Q: What does r2SCAN give for NaAgGa2S2Te2 in C2 (on the lattice of NaAgAl2S2Te2) (remark: doubtful: two programs disagree under PBEsol)?
A: The mean distance from the Ga site to its 2 nearest neighbours is 2.303 Å.

Q: What does optB86b-vdW give for cubic CuAgP in F-43m?
A: The volume is 16 Å³/atom.

Task: estimate the PBEsol result for trigonal Mg2Y3Sn in P-3m1.
Answer: resistivity at 300 K 53 μΩ cm

Experiment gives SiO2 (P42/mnm) an optical gap of 8.75 eV (single crystal, 290 K, optical absorption threshold).
Q: What does GW (G₀W₀@PBE) give for β-cristobalite SiO2 in I-42d?
A: The theoretical smallest direct gap is 8.938 eV.